Computed values

PBE0@PBE run on trigonal LaLuO3 (space group P3m1, #156) finished: theoretical band gap = 6.6 eV; vs lab value: LaLuO3 (perovskite, Pnma): optical gap = 5.6 eV
DFT-PBEsol run on monoclinic MgGeO3 (space group Cm, #8), +4.5% shear strain between [010] and [100] (remark: doubtful: the gap is so narrow that the bands may be crossed or inverted) finished: theoretical band gap = 0.1 eV; vs lab value: unstrained MgGeO3 (Pbca): optical gap = 5.68 eV (polycrystal, 295 K, diffuse reflectance)
GW (G₀W₀@PBEsol) run on orthorhombic ordered Ga0.5Al0.5N (space group Pmn2_1, #31), at 2 GPa finished: theoretical band gap = 4.5 eV
HSE06@PBE run on tetragonal LaOF (space group P4/nmm, #129), -2.4% uniaxial strain along [110] finished: theoretical band gap = 6.8 eV
optB88-vdW run on Ti2Ta3Nb3C4 (space group P3m1), -1.5% uniaxial strain along [0001], other dimensions held finished: theoretical band gap = 0.0 eV
DFT-HSE06 run on Ge2SbInTe5 (space group P3m1), P3m1 order with 40% unlike pairs finished: theoretical band gap = 0.0 eV
DFT-HSE06 run on KBiTi2O6 (space group P4/mmm) finished: theoretical band gap = 3.3 eV; vs lab value: K0.5Bi0.5TiO3 (alloy, P4mm): optical gap = 3.01 eV (ceramic, direct, UV-visible)
rev-vdW-DF2 run on cubic MgZnSc4O8 (space group F-43m, #216), +2.4% uniaxial strain along [001], other dimensions held finished: theoretical band gap = 3.5 eV